Simulation summary

monoclinic TiCu3CsSe4 (P21/m) was studied in r²SCAN+rVV10, where its lattice contribution to the thermal conductivity along a at 300 K (Boltzmann transport, r2SCAN functional) equals 1.02 W/m·K, its phonon thermal conductivity along b at 300 K from r²SCAN Boltzmann transport calculations equals 0.66 W/m·K, its lattice thermal conductivity along [001] at 300 K obtained by solving the BTE with r2SCAN force constants equals 0.43 W/m·K, its r2SCAN BTE mean free path Λ_50 at 50% thermal conductivity accumulation at 300 K equals 20.3 nm, its isotopically pure average lattice thermal conductivity at 300 K (r2SCAN, BTE) equals 0.69 W/m·K and its relative weight of four-phonon processes in the scattering of heat-conducting phonons at 300 K (r2SCAN Boltzmann transport) equals 13.4 %.

Cu2CoSnS4 (I-42m) was studied in r²SCAN (remark: without scattering by spins), where its lattice contribution to the thermal conductivity along a at 300 K (Boltzmann transport, r2SCAN functional) equals 10.52 W/m·K, its phonon thermal conductivity along b at 300 K from r²SCAN Boltzmann transport calculations equals 10.52 W/m·K, its lattice thermal conductivity along [001] at 300 K obtained by solving the BTE with r2SCAN force constants equals 9.61 W/m·K, its isotopically pure average lattice thermal conductivity at 300 K (r2SCAN, BTE) equals 10.35 W/m·K and its maximum directional lattice thermal conductivity at 300 K from the Boltzmann transport equation with r2SCAN equals 10.52 W/m·K. Measurements on it find a thermal conductivity of 4.2 W/(m K) (polycrystal, 97% dense, 298 K, laser flash with Dulong-Petit heat capacity).

SrYScTe4 (P2/m) was studied in r²SCAN, where its lattice contribution to the thermal conductivity along a at 300 K (Boltzmann transport, r2SCAN functional) equals 3.14 W/m·K, its phonon thermal conductivity along b at 300 K from r²SCAN Boltzmann transport calculations equals 3.31 W/m·K, its lattice thermal conductivity along [001] at 300 K obtained by solving the BTE with r2SCAN force constants equals 1.96 W/m·K, its r2SCAN BTE mean free path Λ_50 at 50% thermal conductivity accumulation at 300 K equals 21.1 nm, its isotopically pure average lattice thermal conductivity at 300 K (r2SCAN, BTE) equals 2.76 W/m·K and its relative weight of four-phonon processes in the scattering of heat-conducting phonons at 300 K (r2SCAN Boltzmann transport) equals 6.4 %.

cubic BeCd3Te4 (P-43m) was studied in r²SCAN, where its lattice contribution to the thermal conductivity along a at 300 K (Boltzmann transport, r2SCAN functional) equals 4.71 W/m·K, its phonon thermal conductivity along b at 300 K from r²SCAN Boltzmann transport calculations equals 4.71 W/m·K, its lattice thermal conductivity along [001] at 300 K obtained by solving the BTE with r2SCAN force constants equals 4.71 W/m·K, its r2SCAN BTE mean free path Λ_50 at 50% thermal conductivity accumulation at 300 K equals 76.1 nm, its isotopically pure average lattice thermal conductivity at 300 K (r2SCAN, BTE) equals 4.82 W/m·K and its relative weight of four-phonon processes in the scattering of heat-conducting phonons at 300 K (r2SCAN Boltzmann transport) equals 20.7 %.

3R-MoSe2 (R3m) was studied in r²SCAN+rVV10, where its lattice contribution to the thermal conductivity along a at 300 K (Boltzmann transport, r2SCAN functional) equals 49.62 W/m·K, its phonon thermal conductivity along b at 300 K from r²SCAN Boltzmann transport calculations equals 49.62 W/m·K, its lattice thermal conductivity along [001] at 300 K obtained by solving the BTE with r2SCAN force constants equals 2.51 W/m·K, its r2SCAN BTE mean free path Λ_50 at 50% thermal conductivity accumulation at 300 K equals 122.7 nm, its isotopically pure average lattice thermal conductivity at 300 K (r2SCAN, BTE) equals 37.14 W/m·K and its relative weight of four-phonon processes in the scattering of heat-conducting phonons at 300 K (r2SCAN Boltzmann transport) equals 2.1 %. Experimentally, MoSe2 (P63/mmc) has a thermal conductivity of 35 W/(m K) (in the basal plane, 295 K, time-domain thermoreflectance) and a thermal conductivity of 2.5 W/(m K) (along c, 295 K, time-domain thermoreflectance).

russellite WBi2O6 was studied in r²SCAN, where its lattice contribution to the thermal conductivity along a at 300 K (Boltzmann transport, r2SCAN functional) equals 2.29 W/m·K, its phonon thermal conductivity along b at 300 K from r²SCAN Boltzmann transport calculations equals 1.21 W/m·K, its lattice thermal conductivity along [001] at 300 K obtained by solving the BTE with r2SCAN force constants equals 2.42 W/m·K, its r2SCAN BTE mean free path Λ_50 at 50% thermal conductivity accumulation at 300 K equals 3.1 nm, its isotopically pure average lattice thermal conductivity at 300 K (r2SCAN, BTE) equals 1.98 W/m·K and its relative weight of four-phonon processes in the scattering of heat-conducting phonons at 300 K (r2SCAN Boltzmann transport) equals 11.2 %.

tetragonal InKTe2 (I4/mcm) was studied in r²SCAN+rVV10, where its lattice contribution to the thermal conductivity along a at 300 K (Boltzmann transport, r2SCAN functional) equals 1.10 W/m·K, its phonon thermal conductivity along b at 300 K from r²SCAN Boltzmann transport calculations equals 1.10 W/m·K, its lattice thermal conductivity along [001] at 300 K obtained by solving the BTE with r2SCAN force constants equals 3.11 W/m·K, its r2SCAN BTE mean free path Λ_50 at 50% thermal conductivity accumulation at 300 K equals 22.2 nm, its isotopically pure average lattice thermal conductivity at 300 K (r2SCAN, BTE) equals 1.79 W/m·K and its relative weight of four-phonon processes in the scattering of heat-conducting phonons at 300 K (r2SCAN Boltzmann transport) equals 13.0 %.

Within r²SCAN+rVV10, tetragonal ordered Mg0.25Cd0.5Zn0.25Te (I-4) is found to have a lattice contribution to the thermal conductivity along a at 300 K (Boltzmann transport, r2SCAN functional) of 4.85 W/m·K, a phonon thermal conductivity along b at 300 K from r²SCAN Boltzmann transport calculations of 4.85 W/m·K, a lattice thermal conductivity along [001] at 300 K obtained by solving the BTE with r2SCAN force constants of 4.43 W/m·K, a r2SCAN BTE mean free path Λ_50 at 50% thermal conductivity accumulation at 300 K of 199.1 nm, an isotopically pure average lattice thermal conductivity at 300 K (r2SCAN, BTE) of 4.77 W/m·K and a relative weight of four-phonon processes in the scattering of heat-conducting phonons at 300 K (r2SCAN Boltzmann transport) of 21.0 %.

Within r²SCAN+rVV10, monoclinic ZnCu2SiSeS3 (Cm) is found to have a lattice contribution to the thermal conductivity along a at 300 K (Boltzmann transport, r2SCAN functional) of 7.76 W/m·K, a phonon thermal conductivity along b at 300 K from r²SCAN Boltzmann transport calculations of 6.65 W/m·K, a lattice thermal conductivity along [001] at 300 K obtained by solving the BTE with r2SCAN force constants of 7.05 W/m·K, a r2SCAN BTE mean free path Λ_50 at 50% thermal conductivity accumulation at 300 K of 168.1 nm, an isotopically pure average lattice thermal conductivity at 300 K (r2SCAN, BTE) of 7.18 W/m·K and a relative weight of four-phonon processes in the scattering of heat-conducting phonons at 300 K (r2SCAN Boltzmann transport) of 12.9 %.

NbCoSn (F-43m) was studied in r²SCAN, where its lattice contribution to the thermal conductivity along a at 300 K (Boltzmann transport, r2SCAN functional) equals 22.63 W/m·K, its phonon thermal conductivity along b at 300 K from r²SCAN Boltzmann transport calculations equals 22.63 W/m·K, its lattice thermal conductivity along [001] at 300 K obtained by solving the BTE with r2SCAN force constants equals 22.63 W/m·K, its r2SCAN BTE mean free path Λ_50 at 50% thermal conductivity accumulation at 300 K equals 56.7 nm, its isotopically pure average lattice thermal conductivity at 300 K (r2SCAN, BTE) equals 23.34 W/m·K and its relative weight of four-phonon processes in the scattering of heat-conducting phonons at 300 K (r2SCAN Boltzmann transport) equals 3.1 %. Experiment gives it a thermal conductivity of 10.8 W/(m K) (polycrystal, 95% dense, 295 K, less the electrons' part, laser flash) and a thermal conductivity of 9.8 W/(m K) (polycrystal, 323 K, less the electrons' part, laser flash).

tetragonal GaCu2BSe4 (I-4) was studied in r²SCAN, where its lattice contribution to the thermal conductivity along a at 300 K (Boltzmann transport, r2SCAN functional) equals 5.19 W/m·K, its phonon thermal conductivity along b at 300 K from r²SCAN Boltzmann transport calculations equals 5.19 W/m·K, its lattice thermal conductivity along [001] at 300 K obtained by solving the BTE with r2SCAN force constants equals 5.70 W/m·K, its r2SCAN BTE mean free path Λ_50 at 50% thermal conductivity accumulation at 300 K equals 115.4 nm, its isotopically pure average lattice thermal conductivity at 300 K (r2SCAN, BTE) equals 5.46 W/m·K and its relative weight of four-phonon processes in the scattering of heat-conducting phonons at 300 K (r2SCAN Boltzmann transport) equals 9.0 %.

Within r²SCAN, tetragonal KGe (I41/acd) is found to have a lattice contribution to the thermal conductivity along a at 300 K (Boltzmann transport, r2SCAN functional) of 0.46 W/m·K, a phonon thermal conductivity along b at 300 K from r²SCAN Boltzmann transport calculations of 0.46 W/m·K, a lattice thermal conductivity along [001] at 300 K obtained by solving the BTE with r2SCAN force constants of 0.42 W/m·K, a r2SCAN BTE mean free path Λ_50 at 50% thermal conductivity accumulation at 300 K of 14.6 nm, an isotopically pure average lattice thermal conductivity at 300 K (r2SCAN, BTE) of 0.44 W/m·K and a relative weight of four-phonon processes in the scattering of heat-conducting phonons at 300 K (r2SCAN Boltzmann transport) of 8.5 %.